Calculated properties

Calculations on ordered In0.5Ga0.5Se [No. 160] with HSE06 (remark: doubtful: the step to a band edge, which was taken from another method's bands, may not hold here) yield a calculated maximum bandgap in the neighbourhood of the Fermi energy of 0.978 eV and a calculated energy separation between the highest filled and lowest empty states of 0.978 eV. With PBE, we obtain for the point defect Al_Cd in wurtzite CdS (1 in 18) a calculated maximum bandgap in the neighbourhood of the Fermi energy of 1.253 eV and a calculated energy separation between the highest filled and lowest empty states of 0.000 eV. In experiments on undoped CdS (P63mc), the band gap is 2.4 eV (295 K). Calculations on the point defect Bi_S (site 1 of 2) in ZnPS3 [No. 12] (1 in 18) with HSEsol yield a calculated maximum bandgap in the neighbourhood of the Fermi energy of 1.098 eV and a calculated energy separation between the highest filled and lowest empty states of 0.000 eV. As measured, ZnPS3 (C2/m) has an optical gap of 3.3 eV (taking the gap as direct, at room temperature, from a Tauc plot of absorption, on a single crystal). With LDA, we obtain for a neutral S vacancy (next to 3 Sn) in SnPtS2Se2 [P3m1] (24-atom cell) a calculated maximum bandgap in the neighbourhood of the Fermi energy of 0.319 eV and a calculated energy separation between the highest filled and lowest empty states of 0.319 eV.